Compound; Space group; Method; Bulk modulus [GPa]; experiment
Ta3Fe8In; P3m1; r²SCAN; 175; -
D022 Mn₃Ge; -; r²SCAN; 122; Mn3Ge (hexagonal kagome, antiferromagnetic, P63/mmc): bulk modulus 65.9 GPa (single crystal, 300 K, resonant ultrasound spectroscopy)
MgRh4CuGa2; P4/mmm; r²SCAN; 193; -
Sr₈Pd₂Pt; C2/m; r²SCAN; 23; -
Y₂ZrP₃; I4/mmm; r²SCAN; 105; -
Ta2V3Pt; P63/mmc; r²SCAN; 234; -
Zr₄Ir₂N; Fd-3m; r²SCAN; 196; -
CrV2O4; I41/a; r2SCAN+U; 157; -
Hf₂FeZn; P4/mmm; r²SCAN; 128; -
YBe13; Fm-3c; r²SCAN; 113; -
YCoFeO₅; P2₁/c; r2SCAN+U; 186; -
V₆W₅Cr; Immm; r²SCAN; 223; -
Pd₅BiSe; P4/mmm; r²SCAN; 133; -
Ca₄Ni₃(CN)₂C; C2/m; r²SCAN; 84; -
CaMn6P4; P-6m2; r²SCAN; 65; -
Bi₄FeAl₇O₁₈; P2; r2SCAN+U; 116; -
Sr₂SnBiP; P2₁/m; r2SCAN+rVV10; 34; -
TlAgI2; I4/mcm; r2SCAN+rVV10; 25; -
Mg5Zn; P4/mmm; r²SCAN; 43; -
La₂Zn₄GaAl₃; P-4m2; r²SCAN; 77; -
Cs2PdI6; Fm-3m; r2SCAN+rVV10; 15; -
MoRh₂; Cmcm; r²SCAN; 293; -
TaVSi₄; P2; r²SCAN; 190; -
Sr3BiN; Pm-3m; r2SCAN+rVV10; 49; -
ZnNiVO₄; C222₁; r2SCAN+U; 185; -
Sc₄PdAg₂Ga; R-3m; r²SCAN; 96; -
InHfIrO₆; P4₂nm; r²SCAN; 218; -
Ca₂MgPN; P4/mmm; r²SCAN; 77; -
Ag5Al6; Cm; r²SCAN; 100; -
C₇H₈N₂O₄S; P-1; r2SCAN+rVV10; 15; -
Tl₄V₂O₇; P-3m1; r²SCAN; 37; -
Ti₂Rh₂Cu₂InAl; P-4m2; r²SCAN; 168; -